Calculations on ordered HgTe₀.₅S₀.₅ (P4̄m2) with GGA-PBE (remark: without LO-TO splitting) yield an ω_max(Γ) of 194 cm⁻¹. Calculations on La₂ScInO₆ (P2₁/c) (+2.25% shear deformation between [010] and [001]) with GGA-PBE yield an average electron effective mass of 0.59 m_e. With GGA-PBEsol, we obtain for HfMo₂N₃ (C2/m) (under biaxial strain of +2.4% in the (010) plane) a density of electronic states g(E) within roughly 0.4 eV on either side of the Fermi level of 0.374 states/eV per atom, a ΔE vs. the undeformed cell of 24.75 meV per atom and a mean in-plane stress σ∥ (positive = tensile) of 15.46 GPa. Calculations on Ag₂Bi₂Se₃S (Imm2) with DFT-LDA yield a volume of 23 Å³/atom. With SCAN, we obtain for HfNbAlC (P6₃mc) a density of electronic states g(E) within roughly 0.4 eV on either side of the Fermi level of 0.299 states/eV per atom. Calculations on Zr₆NiTe₂ (P6̄2m) (under biaxial strain of +2.4% in the (0001) plane) with DFT-LDA yield a density of electronic states g(E) within roughly 0.2 eV on either side of the Fermi level of 0.687 states/eV per atom. With GGA-PBEsol, we obtain for Au₂GeCO (Amm2) (remark: doubtful) an a-axis length of 10.96 angstrom, a b of 2.576 angstrom and a unit-cell parameter c of 10.11 angstrom. With r²SCAN, we obtain for HfTa₂NbO₈ (Imm2) a formation energy from the elements of -3.1 eV atom⁻¹. With r²SCAN, we obtain for Hf₂Ni₃Si₄ (Cmce) (under biaxial strain of +3% in the (001) plane) an a-axis length of 5.301 angstrom, a b of 13.98 angstrom, a unit-cell parameter c of 6.689 angstrom, a density of 8.650 g/cm3, a mean NN distance of 2.417 angstrom and a minimum first-shell coordination distance d_min of Ni of 2.305 angstrom. With PET-OMAD-S (machine-learned potential), we obtain for MgSnC₂N₄ (C2/m) a shear modulus (VRH average) of 28.36 GPa and a Hill Young's modulus EH of 75.99 GPa. With r²SCAN, we obtain for a two-dimensional structure of In₃Al₂GaSe₆ (remark: doubtful) an ionization potential (IP) of 6.5 eV. With MACE-MPA-0 (machine-learned potential), we obtain for Ta₃V₃B₈ (Cm) (under biaxial strain of -3.6% in the (001) plane) a ΔE vs. the undeformed cell of 51.67 meV per atom and a mean in-plane stress σ∥ (positive = tensile) of -24.59 GPa. Calculations on IrNiSi₂ (Pmm2) (under biaxial strain of +1% in the (001) plane) with GGA-PBEsol yield a density of electronic states g(E) within roughly 0.2 eV on either side of the Fermi level of 0.291 states/eV per atom, a mean Fermi velocity ⟨vF⟩ of 5.372 10⁵ m/s, a ΔE vs. the undeformed cell of 2.539 meV per atom and a mean in-plane stress σ∥ (positive = tensile) of 3.464 GPa. With PBE+D3(BJ), we obtain for TiSSe (P3m1) an elastic tensor component C13 of 14.81 GPa, an elastic tensor component C33 of 52.47 GPa and an elastic tensor component C44 of 19.91 GPa. With PBE+U, we obtain for BaSrCoNiO₅ (Pmmm) (remark: doubtful: the run may have ended in a false, metastable or unconverged electronic or spin state) a density of electronic states g(E) within roughly 0.2 eV on either side of the Fermi level of 0.492 states/eV per atom, a spin polarization near the Fermi level of -88.69 % and a largest local spin magnetic moment μ_spin of 3.127 Bohr magnetons. Calculations on Li2ZrN2 (P-3m1) (+3% uniaxial strain along [11-20], other dimensions held) with HSE06@PBE yield a calculated Eg of 2.9 eV. Calculations on Pd3CuSn2 (Immm) with GGA-PBE yield a Debye temperature (elastic) of 209.9 K. Calculations on ordered Zn₀.₅Hg₀.₅S (P3m1) with GGA-PBE yield an elastic tensor component C13 of 38.61 GPa, an elastic tensor component C33 of 115.1 GPa, an elastic tensor component C44 of 19.28 GPa, a ν (Hill average) of 0.332, an aggregate compressional wave velocity VP of 3.833 km/s and a transverse sound velocity vt of the polycrystalline aggregate of 1.922 km/s. With PBE+D3(BJ), we obtain for ordered WS₁.₅Se₀.₅ (P6̄m2) (P6̄m2 ordered phase, 20% dissimilar pairs) a formation energy from the elements of -0.8 eV atom⁻¹. With DFT-LDA, we obtain for SnWO₅ (Pmm2) (8 GPa) a calculated Eg of 0.0 eV. With GGA-PBEsol, we obtain for MgCdSnGeO₆ (R3) (+1% uniaxial strain parallel to [11̄00]) an avg. transverse strain εT of -0.304 %. Calculations on W₆AlSiC₄ (P6̄m2) (+1% uniaxial strain parallel to [11̄00]) with MACE-MPA-0 (machine-learned potential) yield a ΔE vs. the undeformed cell of 0.864 meV per atom and a stress along the uniaxial loading direction (positive for tension) of 2.293 GPa. Calculations on Sr3Ti2NbO9 (P4/mmm) with GGA-PBE yield a formation energy from the elements of -3.1 eV atom⁻¹. Calculations on CaLa2TiO6 (P21/c) with DFT-LDA yield a calculated Eg of 3.2 eV. Calculations on Sc₅InN₆ (P2/m) (under biaxial strain of +2.4% in the (001) plane) with r²SCAN yield a volume of 12 Å³/atom. Calculations on Ga₈Te₃Se₃S₂ (P3m1) with vdW-DF-cx (remark: doubtful: the gap is so narrow that the bands may be inverted) yield an average electron effective mass of 0.10 m_e. Calculations on Au (Fm-3m) with PET-OMat-S (machine-learned potential) yield a volume of 18 Å³/atom. In the lab, Au (Fm-3m) shows a volume of 16.88 Å³/atom (293 K, diffraction). With B3PW91, we obtain for Cd₂AsCl (P3m1) (under biaxial strain of +1.2% in the (0001) plane) (remark: doubtful: the run may have ended in a false, metastable or unconverged electronic or spin state) a calculated Eg of 0.5 eV. Calculations on NaNF₆ (Fm3̄m) with GLLB-SC yield an average electron effective mass of 2.23 m_e. With GGA-PBE, we obtain for disilver carbonate (Ag₂CO₃) (C2/m) (5 GPa) (remark: doubtful: the gap is so narrow that the bands may be inverted) an average electron effective mass of 0.52 m_e. With GGA-PBE, we obtain for La₂Mn₂In (P4/mbm) a formation energy from the elements of 0.0 eV atom⁻¹. With GGA-PBEsol, we obtain for ordered TaSi₀.₇₅Ge₀.₂₅ (Pmmm) a volume of 16 Å³/atom.